Computed values

- MoAl2 (I4/mmm): PBE (remark: doubtful: the cell is unstable against strain in DFT) elastic constant C11 105.0 GPa, elastic constant C12 198.9 GPa, elastic constant C13 105.4 GPa, elastic constant C33 209.4 GPa, elastic constant C44 81.82 GPa
- NbP (P6_3/mmc, No. 194), initially NiAs-type: PBE volume 16.0 Å³/atom
- ordered RuGe0.75Si0.25 (R3, No. 146), (0001) in-plane biaxial strain of -2.25%: WC (remark: doubtful: the gap is so narrow that the bands may be crossed or inverted) computed smallest direct gap 0.229 eV
- Al3B5N8 (Pmm2, No. 25), pressurized to 2 GPa: vdW-DF-cx hole mass (harmonic mean over directions) 1.465 m_e
- H2Mg2SiO5 (Imm2, No. 44): r2SCAN mean electron mass 0.47 m_e
- NbSi3C2Ge2 (P3m1, No. 156): MACE-MPA-0 (machine-learned potential) (remark: without LO-TO splitting) top optical phonon 768 cm-1
- CrAlO2Cl2 (Pmm2, No. 25), +1.5% [010] uniaxial strain: HSE06 net moment 0.50 μB/atom
- rock-salt ZnO (Fm-3m): AM05 (remark: doubtful: the result may have an error that comes from the set-up or the analysis) bulk modulus 164 GPa; vs measured: bulk modulus = 202.5 GPa (powder, 300 K, high-pressure X-ray diffraction)